DFT results

| crystal | symmetry | case | experimental value | method | remark | result |
|---|---|---|---|---|---|---|
| epsilon-NbN | P63/mmc | started as P63/mmc | NbN (phase not stated): formation enthalpy = -236.4 kJ/mol (298.15 K) | DFT-PBEsol | doubtful: it includes the strain energy of another functional's geometry | formation energy from the elements -1.18 eV atom⁻¹ |
| GeSb2Se4 | R-3m | - | - | DFT (r2SCAN) | - | formation energy from the elements 0.02 eV atom⁻¹ |
| EuBi2O4I | P4/mmm | - | - | DFT-PBE | - | maximum site-projected spin moment 6.017 μ_B |
| HfZrN2 | P-6m2 | -3% biaxial strain in the (0001) plane, other dimensions held | - | DFT-PBE | - | calculated VBM–CBM gap 0.00 eV |
| ordered PbS0.25Se0.75 | P-6m2 | - | - | DFT-PBEsol | - | volume 34.1 A^3/atom |
| ordered In0.5Ga0.5P | P3m1 | sheared by +4.5% between the [11-20] and [1-100] axes | unstrained In0.5Ga0.5P (alloy, F-43m): highest zone-centre phonon = 372 cm⁻¹ (infrared transmission) | DFT-PBE | without LO-TO splitting | top zone-centre optical mode 339 cm-1 |
| LiGaTe2 | R-3m | keeping the InGaTe2 lattice | unstrained LiGaTe2 (chalcopyrite, I-42d): band gap = 2.41 eV (single crystal, 298 K) | SCAN | - | calculated VBM–CBM gap 0.00 eV |
| InGa2N2Sb | Imm2 | +2% equibiaxial strain in (001) | - | MACE-MPA-0 (machine-learned potential) | - | volume 17.8 A^3/atom |
| Ga3Al2Sb5 | R3m | - | - | PET-OMat-S (machine-learned potential) | - | formation energy from the elements -0.14 eV atom⁻¹ |
| TiNbO4 | Pmma | -2.25% [010] uniaxial strain | - | DFT (r2SCAN) | - | strain-induced change in total energy 1.478 meV/atom; longitudinal stress in uniaxial tension (+) or compression (−) -1.187 GPa |
| BiSbTe3 | - | 2D slab | - | PET-MAD-S 1.6+D3(BJ) (machine-learned potential) | without LO-TO splitting | top zone-centre optical mode 180 cm-1 |
| CrRuAs2 | Pmc21 | keeping the CrFeAs2 lattice | - | SCAN | - | magnetic moment 0.64 μB per atom |
| TiCr3N4 | Pm-3m | - | - | DFT-PBEsol | not the ground state; without LO-TO splitting | top zone-centre optical mode 545 cm-1 |
| NdLaBr4 | - | 2D slab | - | DFT-PBEsol | - | DOS within ~0.2 eV of EF 1.005 states/eV per atom; degree of spin polarisation around EF 74.64 %; maximum site-projected spin moment 3.425 μ_B |
| In4GaAlN6 | P3m1 | +1% [11-20] uniaxial strain | - | DFT-PBE | - | calculated VBM–CBM gap 0.35 eV |
| TlInS2-III | - | +2% equibiaxial strain in (11-20) | unstrained TlInS2 (C2/c): band gap = 2.2 eV (indirect) | WC | - | calculated VBM–CBM gap 0.24 eV |